Computed values

monoclinic ZnSeF (C2, no. 5), +2.4% biaxial strain in the (001) plane, other dimensions held by r2SCAN -> lowest q = 0 optical phonon frequency ν_opt (minus sign if imaginary) 67.58 1/cm
cubic CsO4Br (F-43m, no. 216) by LDA -> mean atomic volume 19.2 Å^3/atom [lab value: CsO4Br (I41/amd): volume = 20.42 Å³/atom (diffraction)]
tetragonal Ga2MgGeN4 (I-42m, no. 121) by r²SCAN+rVV10 -> mean atomic volume 11.5 Å^3/atom
Rb2MnCl5Br (I4mm) by r2SCAN -> calculated electronic band gap 0.99 eV
monoclinic Cd4Mg2TeSSe4 (C2/m, no. 12) by PET-MAD-S 1.6 (machine-learned potential) -> mean atomic volume 22.6 Å^3/atom
orthorhombic InPt2CdBa (F222, no. 22) by HSE06 -> DOS within ~0.4 eV of EF 0.406 states/eV per atom, Γ-point frequency of the computational cell's topmost phonon branch 156.8 1/cm
hexagonal AlInLa (P6_3/mmc, no. 194) by PBEsol -> lowest q = 0 optical phonon frequency ν_opt (minus sign if imaginary) 49.05 1/cm
tetragonal Al2MgZn2 (I4/mmm, no. 139) by MS-B86bl -> DOS within ~0.2 eV of EF 0.276 states/eV per atom